{"formula": "In3Ga2As3Sb2", "sg": "Cm", "case": "neutral Sb vacancy (next to 4 In), 30-atom cell", "xc": "DFT-LDA", "remark": "doubtful", "total spin magnetic moment of the cell [μB]": 0.000, "max. atomic spin moment ms [μB]": 0.000}
{"formula": "cesium trichlorochromate(II)", "sg": "#12", "case": "(100) face, slab thickness = 18.6 Å", "xc": "GGA-PBEsol", "remark": "not the ground state", "surface formation energy [J m-2]": 0.1}
{"formula": "rock-salt cadmium(II) sulfide", "sg": "#225", "xc": "HSE", "computed lowest direct band-gap energy E_dir [eV]": 3.035, "expt.": "CdS (wurtzite, P63mc): band gap = 2.42 eV (at Γ)"}
{"formula": "InGaSeTe", "sg": "#156", "case": "nanosheet, 3 layers thick", "xc": "optB88-vdW", "remark": "doubtful", "electron affinity [eV]": 4.7}
{"formula": "FeB-type titanium monosilicide(010) slab", "case": "slab thickness = 9.1 Å", "xc": "PET-MAD-S 1.6 (machine-learned potential)", "surface formation energy [J m-2]": 2.0}
{"formula": "PdTaNbS6", "sg": "#8", "xc": "DFT-LDA", "remark": "doubtful: it includes the strain energy of another functional's geometry", "formation energy from the elements [eV atom⁻¹]": -1.0}
{"formula": "Pb2MgS2Se", "sg": "#164", "case": "As-for-S substitution, with 12.5% arsenic and +3% equibiaxial strain parallel to (0001) in the ordered crystal's frame", "xc": "r²SCAN", "computed largest gap near EF [eV]": 0.726, "computed electronic gap between occupied and empty levels [eV]": 0.000}
{"formula": "LiBeAs", "sg": "#129", "xc": "MACE-MPA-0 (machine-learned potential)", "volume per atom [Å³/atom]": 14, "expt.": "volume = 14.57 Å³/atom (diffraction)"}
{"formula": "W2MoSi6", "sg": "#12", "case": "neutral Si-site vacancy (next to 5 Si and 5 W), supercell of 27 atoms", "xc": "r²SCAN", "average outward displacement of the defect's nearest neighbors [Å]": -0.016, "maximum host-atom displacement Δr_max [Å]": 0.107}
{"formula": "Cu3Ti-type Cu3Sn(100) slab", "case": "slab thickness = 6.4 Å", "xc": "GGA-PBEsol", "WF [eV]": 4.7}
{"formula": "ordered Cs0.5Rb0.5(100) slab", "sg": "#123", "case": "slab thickness = 17.4 Å", "xc": "GGA-PBE", "remark": "doubtful", "D(E) averaged from about 0.2 eV below to about 0.2 eV above EF [states/eV per atom]": 1.107}
{"formula": "SiWO4(100) slab", "sg": "#65", "case": "slab thickness = 12.7 Å", "xc": "PET-OMAD-S (machine-learned potential)", "surface formation energy [J m-2]": 1.8}
{"formula": "cubic trilithium antimonide(110) slab", "case": "slab thickness = 11.5 Å", "xc": "HSE06@PBE", "electron affinity [eV]": 2.9, "expt.": "Li3Sb (hexagonal, P63/mmc): electron affinity = 2.9 eV (n-type photocathode)"}
{"formula": "TiVC2(110) slab", "sg": "#123", "case": "slab thickness = 10.5 Å", "xc": "r²SCAN", "D(E) averaged from about 0.2 eV below to about 0.2 eV above EF [states/eV per atom]": 0.445}
{"formula": "Ba2ZrTiO6", "sg": "#225", "xc": "mBJ", "me* [m0]": 0.81}
{"formula": "hexagonal tantalum disilicide(0001) slab", "case": "slab thickness = 8.7 Å", "xc": "GGA-PBE", "remark": "doubtful: it includes the strain energy of another functional's geometry", "surface formation energy [J m-2]": 2.4}